Calculated properties

Compound & Space group & measured & Functional & Mean atomic volume [Å^3/atom] \\
\hline
Fe4ZnGa & C2/m & - & r²SCAN & 12.2 \\
MgCu2SiSe4 & I-42m, tetragonal & MgCu2SiSe4 (Pmn21): volume 21.98 Å³/atom (293 K, diffraction) & PBEsol & 21.6 \\
HfCsSbTe & R3m, rhombohedral & - & r2SCAN+rVV10 & 34.4 \\
Zn2Ag2Zr3 & I4/mmm, tetragonal & - & r²SCAN & 18.6 \\
ZrSc2C2 & R-3m, rhombohedral & - & r2SCAN+rVV10 & 16.2 \\
MgCs2Br4 & Pnma, orthorhombic & - & r2SCAN+rVV10 & 38.2 \\
AlCuI4 & I-4, tetragonal & - & r2SCAN+rVV10 & 35.3 \\
AuMo26 & Im-3m, cubic & - & r²SCAN & 15.7 \\
Co2GeSi3 & R-3m & - & r²SCAN & 13.0 \\
Ca4Sb5 & I4/mmm, tetragonal & - & PBEsol & 28.7 \\
KCu3Ni3ScP8O28 & P1, triclinic & - & r2SCAN+U & 11.0 \\
ZnCuNi4Si7 & Imma, orthorhombic & - & r²SCAN & 12.7 \\